Simulation summary

PET-OMat-S (machine-learned potential) predicts that hexagonal CrFeB<sub>4</sub> [P-6m2] has a ΔE<sub>f</sub> of -0.28 eV per atom.
DFT-PBE gives orthorhombic Nb<sub>2</sub>CN [Pmm2] (+1% equibiaxial strain in (100)) an average DOS within approximately ±0.2 eV of the Fermi level of 0.569 states/eV per atom, a Fermi-surface average of v<sub>F</sub> of 3.532 10⁵ m/s, a strain energy E<sub>s</sub> of 4.590 meV per atom and an average in-plane stress (tensile positive) of 6.353 GPa.
DFT-PBE gives rhombohedral Li<sub>2</sub>TaNbO<sub>6</sub> [R-3] (+2% equibiaxial strain in (0001)) an ε<sub>⊥</sub> (normal to the (0001) plane) of -1.359 %.
DFT-PBEsol predicts that monoclinic Pt<sub>3</sub>NiGeSi<sub>3</sub> [Pm] (uniaxial [001] strain of +1%) has an average DOS within approximately ±0.2 eV of the Fermi level of 0.290 states/eV per atom, a strain energy E<sub>s</sub> of 0.818 meV per atom and a σ (uniaxial, tension positive) of 1.766 GPa.
WC predicts that tetragonal YSc<sub>2</sub>InN<sub>4</sub> [I-4m2] (-1% equibiaxial strain in (001)) has a calculated E<sub>g</sub> of 0.72 eV.
PET-MAD-S 1.6 (machine-learned potential) predicts that orthorhombic GeSiO<sub>4</sub> [Imm2] (external pressure of 7.5 GPa) has a cell volume per atom of 15.5 Å^3/atom.
DFT-PBEsol gives rhombohedral bismuth scandium oxide (BiScO<sub>3</sub>) [R3c] (remark: doubtful) a shortest Bi–neighbor distance in the first coordination shell of 2.320 Å and a maximum distance from Bi to its first-shell neighbors of 2.468 Å.
PET-MAD-S 1.6 (machine-learned potential) predicts that R8 elemental silicon (+2% biaxial strain parallel to (0001), zero out-of-plane strain) has a strain energy E<sub>s</sub> of 9.414 meV per atom and an average in-plane stress (tensile positive) of 4.015 GPa.
SevenNet-l3i5 (machine-learned potential) gives orthorhombic KLaZr<sub>2</sub>O<sub>6</sub> [Amm2] (remark: without LO-TO splitting) an ω<sub>max</sub>(Γ) of 723 cm⁻¹.
DFT-PBE predicts that tetragonal Sr<sub>2</sub>TiN<sub>2</sub>I<sub>2</sub> [I4/mmm] has a ΔE<sub>f</sub> of -1.40 eV per atom.
MACE-MPA-0+D3(BJ) (machine-learned potential) predicts that hexagonal WMoSe<sub>2</sub>Te<sub>2</sub> [P-6m2] (+1.2% equibiaxial strain in (0001)) has a strain energy E<sub>s</sub> of 3.467 meV per atom and an average in-plane stress (tensile positive) of 2.057 GPa.
DFT-PBE gives monoclinic CaNi<sub>8</sub>Si<sub>3</sub> [C2/c] a ΔE<sub>f</sub> of -0.49 eV per atom.
DFT-PBEsol predicts that Cs2TiF6 [P-3m1] (+1.2% uniaxial strain along [1-100]) has a cell volume per atom of 18.2 Å^3/atom. Experimentally, unstrained Cs2TiF6 (P-3m1) has a volume of 18.59 Å³/atom (295 K, diffraction).
DFT (r2SCAN) predicts that hexagonal IrRh<sub>2</sub>Co<sub>9</sub> [P-62m] has a net magnetization of 1.53 μB per atom.
DFT-PBE predicts that orthorhombic Au<sub>3</sub>Ag<sub>3</sub>Sn<sub>2</sub> [Amm2] (remark: doubtful) has an average DOS within approximately ±0.2 eV of the Fermi level of 0.307 states/eV per atom.
rev-vdW-DF2 gives rhombohedral PbTiCSe [R3m] a cell volume per atom of 24.6 Å^3/atom.